ordered TiGe₀.₅Si₀.₅ (#38) was studied in r2SCAN meta-GGA, where its volume equals 17.5 Å³/atom.
Within MS1, BaSrOsH6 (F-43m) is found to have an energy of formation of -0.59 eV/atom.
Within DFT (PBEsol), Zr2AuAl3 (R-3m) is found to have a resistivity times mean free path, ρλ (in the basal plane) of 21.52 10⁻¹⁶ Ω m², a resistivity times mean free path, ρλ (along c) of 19.11 10⁻¹⁶ Ω m², a Poisson's ratio (Hill average) of 0.235, a longitudinal speed of sound in a polycrystal of 5.832 km/s, a transverse speed of sound in a polycrystal of 3.431 km/s and an elastic Debye temperature of 437.2 K.
Within HSE06 hybrid DFT, ordered CdS₀.₅Se₀.₅ (#115) is found to have a volume of 27.2 Å³/atom.
Within HSE06 hybrid DFT, L10 FePt (P4/mmm) is found to have a net moment of 1.82 μB/atom. Measurements on it find a net moment of 1.7 μB/atom.
Within DFT-LDA, BiO₄Sb (#88) is found to have an energy of formation of -1.32 eV/atom.
Within r2SCAN meta-GGA, MgCd3S4 (R3m) (-4.5% biaxial strain in the (10-10) plane, other dimensions held) is found to have a computed smallest direct gap of 2.018 eV.
full-Heusler Pd₂SnTi was studied in r2SCAN-L, where its energy of formation equals -0.54 eV/atom.
Within PET-MAD-S 1.6 (machine-learned potential), CNbSi (#129) is found to have a volume of 12.0 Å³/atom.
F₂HfN₂O₆ (#164) was studied in rVV10, where its mean electron mass equals 0.89 m_e.
Within optB88-vdW, ordered Zr₀.₅Hf₀.₅GeO₄ (#71) (under 5 GPa) is found to have a lowest optical phonon at the zone centre (negative if imaginary) of -54.75 cm⁻¹.
Within r2SCAN meta-GGA, AuInPd₂ (#123) (remark: doubtful) is found to have a mean Fermi velocity of 8.425 10⁵ m/s.
IrW₃ (#223) (in the Cr₃Ir lattice) was studied in r2SCAN-L, where its density of states within about 0.2 eV of the Fermi level equals 0.695 states/eV per atom.
Ca2Cu2AsSb (P-6m2) (+2.4% biaxial strain in the (10-10) plane) was studied in DFT (PBEsol), where its volume equals 21.7 Å³/atom.
BaO₃Sm₂ (#164) was studied in DFT (PBEsol), where its elastic constant C13 equals 70.30 GPa, its elastic constant C33 equals 177.9 GPa, its elastic constant C44 equals 66.94 GPa, its largest spin moment on one atom equals 5.343 μB, its Poisson's ratio (Hill average) equals 0.254 and its longitudinal speed of sound in a polycrystal equals 4.800 km/s.
Within PET-OMAD-S (machine-learned potential), ordered Zr₀.₇₅Ti₀.₂₅TaSi (#38) is found to have a volume of 17.4 Å³/atom.